Calculations on a Rb₂Hf₄Zr₂C₃O₆(100) slab [P2₁/c, #14] (slab: large) with RPBE yield an adsorption energy of CO by RPBE of -0.18 eV. With G0W0 with spin-orbit coupling, we obtain for Zr3TeO8 [P21/c] a calculated band gap of 4.45 eV. Calculations on PdPtGa [Pnma, #62] with DFT (r2SCAN) yield a volume of 14.8 Å³/atom. With DFT (r2SCAN), we obtain for a V₃Co₂B₄(141) slab [Immm, #71] a surface energy of 2.99 J/m2. Calculations on Co₇Al [Fm3̄m, #225] with DFT (r2SCAN) yield a largest atomic moment of 1.93 μB, a magnetisation of 1.53 T, a size of the spin polarisation at Fermi level of 68 % and a lead of parallel spins over the best other order of 138 meV per magnetic atom. Calculations on Li₂Hg₃Cd₆GeTe₄Se₈ [P4̄, #81] with r2SCAN+rVV10 yield a net magnetic moment of 0.00 μB/atom. With DFT (PBEsol), we obtain for Al₄Mo₅ReN₁₂ [Amm2, #38] a formation energy of -0.88 eV/atom. Calculations on a Pt₂Ge₅(201̄) slab [C2/c, #15] with DFT (r2SCAN) yield a surface energy of 0.62 J/m2. With DFT (r2SCAN), we obtain for SrCa₂Ni₃Ir₃ [C2, #5] a density of 10.09 g/cm³, a cohesive energy of 4.91 eV/atom and a states at Fermi level of 0.579 per eV per atom. Experiment gives Cu2WS4 (I-42m) a band gap of 2.1 eV (powder, diffuse reflectance). Calculations on I-copper tungsten sulfide [I4̄2m, #121] with HSE06+D3 yield a calculated band gap of 2.27 eV. Calculations on a La₃CTe(211) slab [Pm3̄m, #221] with r2SCAN+rVV10 yield a work function of 2.51 eV. Calculations on YThHfN3 [P3m1] with DFT (r2SCAN) yield a volume of 14.2 Å³/atom. Calculations on Rb₃HoO₃ [C2/m, #12] with DFT (r2SCAN) (remark: 4f moments left out) yield a net magnetic moment of 0.00 μB/atom. Calculations on Ba3In2O5Cl2 [I4/mmm] with r2SCAN+rVV10 yield a density of 5.88 g/cm³, an energy above competing phases of -8 meV/atom and a cohesive energy of 5.00 eV/atom. With r2SCAN+rVV10, against HSE06's band edges, we obtain for Cu on Zn's site in Zn4As2Se [I-42d] a Cu's acceptor level above the valence-band top of 0.88 eV and a defect's deepest level, from the nearer band edge of 0.88 eV. Calculations on EuPb2Bi [P4/mmm] with r2SCAN+rVV10 yield a density of 10.78 g/cm³, an energy above competing phases of 12 meV/atom, a cohesive energy of 3.32 eV/atom and a states at Fermi level of 0.63 per eV per atom.